Simulation summary

optB86b-vdW run on FeCo₃ (#166) finished: electronic density of states near the Fermi level (within about 0.2 eV) = 1.152 states/eV per atom, average band velocity magnitude at EF = 2.882 10⁵ m/s, near-EF spin polarization = -47.04 %, maximum local spin moment = 2.217 Bohr magnetons
DFT (LDA) run on SnGe9 (R3m) (remark: doubtful) finished: electronic density of states near the Fermi level (within about 0.2 eV) = 0.045 states/eV per atom
DFT (LDA) run on Co₄Mn₂GeSb (#166), -2% biaxial strain in the (0001) plane (remark: doubtful) finished: electronic density of states near the Fermi level (within about 0.2 eV) = 0.786 states/eV per atom, E_strain = 11.82 meV atom⁻¹
rSCAN run on Ti2HgN2 (P4mm) finished: electronic density of states near the Fermi level (within about 0.2 eV) = 0.438 states/eV per atom
DFT-PBE run on BaCoSO (Cmcm), +1% biaxial strain in the (100) plane finished: electronic density of states near the Fermi level (within about 0.2 eV) = 0.514 states/eV per atom, near-EF spin polarization = -94.62 %, maximum local spin moment = 2.216 Bohr magnetons, E_strain = 1.449 meV atom⁻¹, average in-plane stress (σxx + σyy)/2 (tensile > 0) = 1.251 GPa; vs measured: unstrained BaCoSO (orthorhombic, BaZnSO type, Cmcm): ordered moment = 2.75 μB (for Co, neutron powder diffraction)
DFT-PBEsol run on Ni₂CoFe (#225) finished: electronic density of states near the Fermi level (within about 0.2 eV) = 1.763 states/eV per atom, average band velocity magnitude at EF = 1.907 10⁵ m/s, near-EF spin polarization = -81.89 %, maximum local spin moment = 2.703 Bohr magnetons
DFT (LDA) run on merenskyite (palladium ditelluride) finished: electronic density of states near the Fermi level (within about 0.2 eV) = 0.510 states/eV per atom
r2SCAN+rVV10 run on Pt₃Se₄Te₂ (#156), +1% biaxial strain in the (0001) plane finished: electronic density of states near the Fermi level (within about 0.2 eV) = 0.294 states/eV per atom
DFT (LDA) run on Sc₂CoLi (#225), on the lattice of LiRhSc2 finished: electronic density of states near the Fermi level (within about 0.2 eV) = 0.689 states/eV per atom, average band velocity magnitude at EF = 3.629 10⁵ m/s, maximum local spin moment = 0.000 Bohr magnetons
DFT-PBE run on NbLi₄O₄ (#87), +3% uniaxial strain along [100] (remark: doubtful) finished: electronic density of states near the Fermi level (within about 0.2 eV) = 0.029 states/eV per atom
DFT-PBE run on Ni₂Fe₃ (#12), -1.5% uniaxial strain along [001] finished: electronic density of states near the Fermi level (within about 0.2 eV) = 0.988 states/eV per atom, near-EF spin polarization = -57.67 %, maximum local spin moment = 2.501 Bohr magnetons; vs measured: unstrained Fe0.6Ni0.4 (alloy, Fm-3m): ordered moment = 2.44 μB (polycrystal, for Fe, 298 K, disordered, neutron scattering)
DFT-PBEsol run on WNiSi4 (R-3m), at 2.5 GPa (remark: doubtful) finished: electronic density of states near the Fermi level (within about 0.2 eV) = 0.197 states/eV per atom
AM05 run on SnZrTe (#129), on the lattice of ZrGeTe finished: electronic density of states near the Fermi level (within about 0.2 eV) = 0.269 states/eV per atom
optB88-vdW run on SiGe₂C (#115), +1% uniaxial strain along [100] finished: electronic density of states near the Fermi level (within about 0.2 eV) = 0.062 states/eV per atom, E_strain = 0.905 meV atom⁻¹, axial stress under uniaxial loading (tensile positive) = 1.663 GPa
RPBE run on Co₃VZr₂Si₃ (#38), on the lattice of Zr2VRu3Si3 finished: electronic density of states near the Fermi level (within about 0.2 eV) = 0.851 states/eV per atom, near-EF spin polarization = -28.46 %, maximum local spin moment = 0.466 Bohr magnetons
SCAN run on purple plague (AuAl₂) (#225) finished: electronic density of states near the Fermi level (within about 0.2 eV) = 0.287 states/eV per atom, average band velocity magnitude at EF = 11.44 10⁵ m/s
PBE+rVV10L run on WReS4 (P-6m2) finished: electronic density of states near the Fermi level (within about 0.2 eV) = 0.634 states/eV per atom
vdW-DF-C09 run on NiPt₂CoGe₄ (#6), +1.6% uniaxial strain along [100], other dimensions held finished: electronic density of states near the Fermi level (within about 0.2 eV) = 0.374 states/eV per atom, E_strain = 2.838 meV atom⁻¹, axial stress under uniaxial loading (tensile positive) = 3.582 GPa
DFT-PBEsol run on Ni₃PdSiGe₃ (#6) finished: electronic density of states near the Fermi level (within about 0.2 eV) = 0.308 states/eV per atom
DFT (r2SCAN) run on rutile TaO2 (P42/mnm), +1% biaxial strain in the (001) plane finished: electronic density of states near the Fermi level (within about 0.2 eV) = 0.340 states/eV per atom, E_strain = 3.646 meV atom⁻¹, average in-plane stress (σxx + σyy)/2 (tensile > 0) = 5.354 GPa
DFT-PBE run on CoWHf (#69), +1.5% biaxial strain in the (100) plane, other dimensions held finished: electronic density of states near the Fermi level (within about 0.2 eV) = 0.833 states/eV per atom
DFT-PBE run on WRuP2Br2 (P-6m2) finished: electronic density of states near the Fermi level (within about 0.2 eV) = 1.196 states/eV per atom
DFT-PBEsol run on MnP-type platinum silicide finished: electronic density of states near the Fermi level (within about 0.2 eV) = 0.244 states/eV per atom
WC run on indium antimonide (#59), -3% uniaxial strain along [010] finished: electronic density of states near the Fermi level (within about 0.2 eV) = 0.411 states/eV per atom
DFT (r2SCAN) run on MnNbGa2 (P21), on the lattice of MnNbSi2 finished: electronic density of states near the Fermi level (within about 0.2 eV) = 0.663 states/eV per atom, near-EF spin polarization = 8.07 %, maximum local spin moment = 2.648 Bohr magnetons
DFT-PBEsol run on Sn₂Si₃CGe₄ (#44), -1% biaxial strain in the (001) plane finished: electronic density of states near the Fermi level (within about 0.2 eV) = 0.123 states/eV per atom, E_strain = 1.819 meV atom⁻¹, average in-plane stress (σxx + σyy)/2 (tensile > 0) = -1.329 GPa
PBE+D3 run on A7 antimony, +2% biaxial strain in the (0001) plane (remark: doubtful) finished: electronic density of states near the Fermi level (within about 0.2 eV) = 0.069 states/eV per atom
DFT-PBE run on Zr2NiZnAl2 (C2/m), -2% biaxial strain in the (001) plane finished: electronic density of states near the Fermi level (within about 0.2 eV) = 0.669 states/eV per atom, E_strain = 8.857 meV atom⁻¹, average in-plane stress (σxx + σyy)/2 (tensile > 0) = -4.569 GPa
DFT-PBEsol run on VScH₂ (#47) finished: electronic density of states near the Fermi level (within about 0.2 eV) = 0.556 states/eV per atom, average band velocity magnitude at EF = 2.573 10⁵ m/s
DFT-PBE run on CrTiSe₂ (#164) finished: electronic density of states near the Fermi level (within about 0.2 eV) = 0.564 states/eV per atom, average band velocity magnitude at EF = 2.788 10⁵ m/s, near-EF spin polarization = 1.40 %
DFT (LDA) run on Pt₂CoRh (#12), +2% uniaxial strain along [001] finished: electronic density of states near the Fermi level (within about 0.2 eV) = 1.566 states/eV per atom, average band velocity magnitude at EF = 2.822 10⁵ m/s, near-EF spin polarization = -8.49 %, maximum local spin moment = 1.795 Bohr magnetons
WC run on Cu3Au-type SnPt₃ finished: electronic density of states near the Fermi level (within about 0.2 eV) = 0.310 states/eV per atom, average band velocity magnitude at EF = 3.027 10⁵ m/s